crystal  space group  theory  result  experimental value
rock-salt lead(II) telluride  Fm$\bar{3}$m, no. 225  PBE  static dielectric constant κ 521.0  static permittivity = 412 (rock salt, 300 K)
Nd$_2$Zr$_2$O$_7$ (neodymium zirconate)  Fd$\bar{3}$m, no. 227  LAK  volume 14.3 A^3/atom  volume = 13.86 Å³/atom (diffraction)
BaSn$_2$S$_5$  Pccn, no. 56  r²SCAN, corrected for spin-orbit coupling  formation energy -1.01 eV atom⁻¹  -
IrSi$_3$ (iridium trisilicide)  P6$_3$mc, no. 186  SCAN  net spin moment 0.00 μ_B/atom  -
hexagonal manganese arsenide  -  PET-OMATPES (a learned potential that was trained on r²SCAN), at its own relaxed structure and not DFT's  formation energy -0.53 eV atom⁻¹  formation enthalpy = -57.3 kJ/mol (kaneite, single crystal, 298.15 K)
α-silver orthovanadate  -  r²SCAN+D3  formation energy -1.25 eV atom⁻¹  -
Mg$_{10}$Si$_3$O$_{14}$(OH)$_4$  Pnn2, no. 34  r²SCAN  volume 8.9 A^3/atom  volume = 8.94 Å³/atom (diffraction)
TlSe-type thallium indium diselenide  -  MS2  formation energy -0.50 eV atom⁻¹  -